First-principles data

W2Mo2S7Se (P3m1) (-1% biaxial strain in the (0001) plane) was studied in HSE06@PBE, where its theoretical band gap E$_g$ equals 1.20 eV.
Within LDA, ordered Ga$_{0.5}$Al$_{0.5}$N (No. 156) is found to have a theoretical band gap E$_g$ of 2.78 eV.
ordered In$_{1.5}$Al$_{0.5}$O$_3$ (No. 146) was studied in mBJ, where its theoretical band gap E$_g$ equals 3.37 eV.
Within HSE06@PBE, ordered PbHf$_{0.5}$Zr$_{0.5}$O$_3$ (No. 99) (+1.6% equibiaxial strain in (110)) is found to have a theoretical band gap E$_g$ of 3.22 eV.
Within PBE, CuTa$_2$ (No. 123) is found to have a theoretical band gap E$_g$ of 0.00 eV.
ordered LiTa$_{0.5}$Nb$_{0.5}$O$_3$ (No. 146) was studied in GW (G0W0 from PBEsol), where its theoretical band gap E$_g$ equals 5.13 eV.
GaLiMg$_2$ (No. 225) was studied in PBE, where its theoretical band gap E$_g$ equals 0.00 eV.
Al$_2$Au$_2$Pr (No. 129) (-1.5% equibiaxial strain in (110)) was studied in PBEsol, where its theoretical band gap E$_g$ equals 0.00 eV.
Within GW (G0W0 from PBE), H$_4$K$_2$Mg (No. 139) (+3.6% equibiaxial strain in (001)) is found to have a theoretical band gap E$_g$ of 5.65 eV.
ScAu2 (I4/mmm) was studied in PBE, where its theoretical band gap E$_g$ equals 0.00 eV.
CuAu-ordered GaP$_{0.5}$As$_{0.5}$ (No. 115) (uniaxially strained by +1% along [001]) was studied in PBEsol, where its theoretical band gap E$_g$ equals 1.00 eV. In experiments on unstrained GaP0.5As0.5 (alloy, F-43m), the band gap is 2.0 eV (300 K).
YScAlN3 (I4mm) was studied in PBEsol, where its theoretical band gap E$_g$ equals 0.27 eV.
rock-salt ScSe (Fm-3m) (+0.8% uniaxial strain along [111]) was studied in PBE, where its theoretical band gap E$_g$ equals 0.00 eV.
PtS$_2$Se$_2$W (No. 10) was studied in PBE, where its theoretical band gap E$_g$ equals 0.00 eV.
ordered InGa$_{0.5}$Al$_{0.5}$O$_3$ (No. 187) (+3% strain along [0001], no Poisson relaxation) was studied in HSE06@PBE, where its theoretical band gap E$_g$ equals 2.96 eV.
ordered In$_{0.5}$Ga$_{0.5}$Te (No. 187) was studied in PBE0@PBE, where its theoretical band gap E$_g$ equals 1.21 eV.